Q: What does DFT (PBEsol) give for Ti5Pt3 (space group P-4m2)?
A: The computed band gap is 0.00 eV.

Q: What does hybrid DFT (HSE06) give for rhombohedral K1 Rh1 Se2 (space group R-3m, #166) (+2% [0001] uniaxial strain, lateral dimensions fixed)?
A: The computed band gap is 1.82 eV.

Q: What does HSE06+D3(BJ) give for monoclinic C4 N4 O4 Sn1 (space group P21/c, #14)?
A: The computed band gap is 5.69 eV.

Task: estimate the hybrid DFT (HSE06) result for TaMnCu6 (space group P4/mmm) (on the lattice of TaMnNi6).
Answer: computed band gap 0.00 eV

In experiments on unstrained BeSe (F-43m), the band gap is 4.0 eV.
Task: estimate the DFT (r2SCAN) result for zinc blende beryllium selenide (space group F-43m, #216) (biaxially strained by -3% in the (111) plane).
Answer: computed band gap 2.85 eV

Task: estimate the hybrid DFT (HSE06) result for Sn4PbSi3 (space group Amm2).
Answer: computed band gap 0.00 eV

As measured, unstrained TeO2 (Pbca) has an optical gap of 3.7 eV (optical absorption).
Q: What does mBJ give for β-tellurium(IV) oxide (space group Pbca, #61) (biaxially strained by -4.5% in the (001) plane)?
A: The computed band gap is 3.12 eV.

Q: What does r²SCAN+SOC give for rhombohedral Ca3 Pd1 Pt2 Sr1 (space group R-3m, #166) (R-3m atomic arrangement with 50% mixed pairs)?
A: The computed band gap is 0.00 eV.

Q: What does hybrid DFT (HSE06) give for orthorhombic Ba3 Cd1 O4 (space group Amm2, #38) (constrained to the Ba3PbO4 lattice)?
A: The computed band gap is 1.68 eV.

Task: estimate the AM05 result for Cs2GeCl2At2 (space group I4/mmm) (on the lattice of Cs2SnCl2At2).
Answer: computed band gap 1.61 eV

Q: What does DFT (PBEsol) give for SnGeO4 (space group Cmmm) (+2.4% biaxial strain in the (100) plane)?
A: The computed band gap is 0.57 eV.

Task: estimate the HSE06+D3(BJ) result for monoclinic C2 O6 P2 S2 (space group C2/c, #15) (under 6 GPa).
Answer: computed band gap 2.78 eV

Task: estimate the DFT (r2SCAN) result for orthorhombic Ba1 O8 Sr3 (space group Pmm2, #25) (shear strain of +1.12% between the [001] and [100] directions).
Answer: computed band gap 2.81 eV

Task: estimate the WC result for tetragonal Hf1 Pt6 Y1 (space group P4/mmm, #123).
Answer: computed band gap 0.00 eV

Q: What does DFT (LDA) give for tetragonal Ir8 Ni1 (space group I4/mmm, #139) (+1.5% [100] uniaxial strain, lateral dimensions fixed)?
A: The computed band gap is 0.00 eV.

Task: estimate the rMGGAC result for D022 VPt3 (space group I4/mmm) (+1.5% biaxial strain in the (100) plane).
Answer: computed band gap 0.00 eV